{"compound": "rutile TiO2 with 1 Si for Ti in 8 formula units", "system": "(110) film clamped to the lattice of MoO2, space group Cm, the ideal rutile cell's axes a ≤ b", "method": "r2SCAN+rVV10", "remark": "not checked against measurements; for one orientation of the dopants", "cell parameter a [Å]": 4.705, "unit-cell edge length b [Å]": 4.705, "unit cell parameter c [Å]": 2.781, "V_cell/Z [Å^3]": 30.73, "maximum deviation of the cell angles from 90° [degrees]": 3.3}
{"compound": "w-ZnS:Ca with Ca at 16.7% of cation sites", "system": "σ = 0, single SQS configuration, Zn40Ca8S48", "method": "PBEsol", "remark": "not checked against measurements", "unit-cell parameter a [Å]": 3.903, "c lattice parameter [Å]": 6.259}
{"compound": "Gd,Sc-codoped polar orthorhombic (Pca2_1) HfO2 with Gd on 3.12% and Sc on 3.12% of the cation sites and compensating vacancies on 1.56% of the O sites", "system": "σ = 0, single SQS configuration, Hf30GdScO63", "method": "PBEsol", "remark": "not checked against measurements", "unit-cell parameter a [Å]": 5.233, "cell parameter b [Å]": 5.030, "c lattice parameter [Å]": 5.066}
{"compound": "bulk bcc V", "system": "stress-free", "method": "r2SCAN+rVV10", "remark": "not checked against measurements", "lattice constant a [Å]": 2.979}
{"compound": "lutetium-doped Al0.83Sc0.17N, rocksalt phase, doping level 16.7% of cation sites", "system": "σ = 0, single SQS configuration, Al32Sc8Lu8N48", "method": "LDA", "remark": "not checked against measurements", "unit-cell parameter a [Å]": 4.231}
{"compound": "Gd/F co-substituted polar orthorhombic ZrO2, Gd at 6.25% of the cation sublattice and F at 3.12% of the anion sublattice", "system": "σ = 0, single SQS configuration, Zr30Gd2O62F2", "method": "HSE06", "remark": "not checked against measurements", "unit-cell parameter a [Å]": 5.293, "cell parameter b [Å]": 5.085, "c lattice parameter [Å]": 5.113}
{"compound": "HfO2:(La,W) in the polar Pca2₁ phase, on 12.5% and 6.25% of cation sites respectively", "system": "σ = 0, single SQS configuration, Hf26La4W2O64", "method": "LDA", "remark": "not checked against measurements", "unit-cell parameter a [Å]": 5.256, "cell parameter b [Å]": 5.057, "c lattice parameter [Å]": 5.076}
{"compound": "Sr-doped polar orthorhombic Hf0.5Zr0.5O2 (Pca2₁) with Sr on 3.12% of cation sites and charge-compensating vacancies on 1.56% of O sites", "system": "(111) thin film under -1% biaxial strain, one quasirandom Zr16Hf15SrO63 supercell", "method": "r²SCAN", "remark": "not checked against measurements", "unit-cell parameter a [Å]": 5.252, "cell parameter b [Å]": 5.041, "c lattice parameter [Å]": 5.086}
{"compound": "substoichiometric polar Pca2_1 ZrO2 with uncompensated oxygen vacancies occupying 4.69% of the O sublattice", "system": "Zr32O61 supercell, zero stress", "method": "HSE06", "remark": "not checked against measurements", "unit-cell parameter a [Å]": 5.262, "cell parameter b [Å]": 5.060, "c lattice parameter [Å]": 5.059}
{"compound": "gadolinium-doped Al0.67Sc0.33N, rocksalt phase, doping level 16.7% of cation sites", "system": "σ = 0, single SQS configuration, Al24Sc16Gd8N48", "method": "r2SCAN+rVV10", "remark": "not checked against measurements", "unit-cell parameter a [Å]": 4.412}
{"compound": "SrHfO3 (perovskite, 8 f.u. cell, 1 Mg in place of Sr)", "system": "stress-free, space group Pm, pseudocubic axes a ≤ b ≤ c", "method": "PBEsol", "remark": "not checked against measurements", "cell parameter a [Å]": 4.056, "unit-cell edge length b [Å]": 4.058, "unit cell parameter c [Å]": 4.060, "V_cell/Z [Å^3]": 66.82, "mean metal–anion–metal bridging angle between octahedra [degrees]": 154.3, "maximum deviation of the cell angles from 90° [degrees]": 0.9}
{"compound": "polar orthorhombic (Pca21) ZrO2 with Ge on 6.25% of the cation sites", "system": "(111) film at -2% biaxial strain, one quasi-random Zr30Ge2O64 cell", "method": "r²SCAN", "remark": "not checked against measurements", "unit-cell parameter a [Å]": 5.287, "cell parameter b [Å]": 5.016, "c lattice parameter [Å]": 5.054}
{"compound": "Pca2₁ ZrO2 with Si on 6.25% of cation sites, the dopants filling neighbouring cation planes one after another along b", "system": "Zr30Si2O64 supercell, zero stress", "method": "r²SCAN", "remark": "not checked against measurements", "unit-cell parameter a [Å]": 5.301, "cell parameter b [Å]": 5.048, "c lattice parameter [Å]": 5.090}
{"compound": "polar orthorhombic (Pca21) ZrO2 with Ca on 3.12% of the cation sites and compensating vacancies on 1.56% of the O sites", "system": "(001) film at -1% biaxial strain, one quasi-random Zr31CaO63 cell", "method": "LDA", "remark": "not checked against measurements", "unit-cell parameter a [Å]": 5.162, "cell parameter b [Å]": 4.970, "c lattice parameter [Å]": 5.087}
{"compound": "layered hexagonal (held flat) AlN with Dy on 33.3% of the cation sites", "system": "stress-free, one quasi-random Al32Dy16N48 cell", "method": "PBEsol", "remark": "not checked against measurements", "unit-cell parameter a [Å]": 3.528, "c lattice parameter [Å]": 4.543}
{"compound": "D022 TaNi3", "method": "PBEsol", "a-axis lattice constant [Å]": 3.589, "unit-cell parameter c [Å]": 7.392, "experiment": "a = 3.627, c = 7.455 Å (diffraction)"}
{"compound": "hexagonal BaAg2", "space_group": "No. 191", "method": "r²SCAN", "a-axis lattice constant [Å]": 4.855, "unit-cell parameter c [Å]": 4.377}
{"compound": "wurtzite GaN with Li on 12.5% of the cation sites and Ta on 12.5% of the cation sites", "system": "stress-free, one quasi-random Ga36Li6Ta6N48 cell", "method": "r²SCAN", "remark": "not checked against measurements", "unit-cell parameter a [Å]": 3.254, "c lattice parameter [Å]": 5.107}
{"compound": "hexagonal Ta2AlC", "space_group": "No. 194", "method": "r²SCAN", "a-axis lattice constant [Å]": 3.076, "unit-cell parameter c [Å]": 13.930, "E_f (against diamond) [eV per atom]": -0.62, "experiment": "a = 3.07, c = 13.8 Å (MAX phase)"}
{"compound": "Ruddlesden-Popper-type Sr4Ti3O10", "system": "(001) film clamped to the lattice of SrVO3, space group Cmce, the ideal Ruddlesden-Popper cell's axes a ≤ b", "method": "r2SCAN+rVV10", "remark": "not checked against measurements", "cell parameter a [Å]": 3.818, "unit-cell edge length b [Å]": 3.818, "unit cell parameter c [Å]": 28.499, "V_cell/Z [Å^3]": 207.75, "mean metal–anion–metal bridging angle between octahedra [degrees]": 173.2}
{"compound": "MnP-type IrSi", "space_group": "Pnma", "method": "RPBE", "remark": "the lattice has imaginary phonons at 295 K in one or more functionals", "a-axis lattice constant [Å]": 5.5934, "cell parameter along the b axis [Å]": 3.2984, "unit-cell parameter c [Å]": 6.3282, "experiment": "a = 5.558, b = 3.211, c = 6.273 Å (diffraction, on the paper's own axes)"}
{"compound": "(Sr, Ge)-codoped w-AlN with Sr on 8.33% and Ge on 8.33% of cation sites", "system": "σ = 0, single SQS configuration, Al40Sr4Ge4N48", "method": "r2SCAN+rVV10", "remark": "not checked against measurements", "unit-cell parameter a [Å]": 3.171, "c lattice parameter [Å]": 5.100}
{"compound": "polar orthorhombic (Pca21) ZrO2 with Y on 6.25% of the cation sites and compensating vacancies on 1.56% of the O sites", "system": "(111) film at -2% biaxial strain, one quasi-random Zr30Y2O63 cell", "method": "LDA", "remark": "not checked against measurements", "unit-cell parameter a [Å]": 5.171, "cell parameter b [Å]": 4.999, "c lattice parameter [Å]": 5.041}
{"compound": "rutile-phase TiO2 containing 1 Zn in place of Ti and 1 vacant O site per 8 formula units", "system": "space group Cm, lowest-energy configuration sampled, fully relaxed at zero pressure, a ≤ b in the parent rutile frame", "method": "LDA", "remark": "not checked against measurements", "cell parameter a [Å]": 4.571, "unit-cell edge length b [Å]": 4.571, "unit cell parameter c [Å]": 2.944, "V_cell/Z [Å^3]": 30.74, "maximum deviation of the cell angles from 90° [degrees]": 1.8}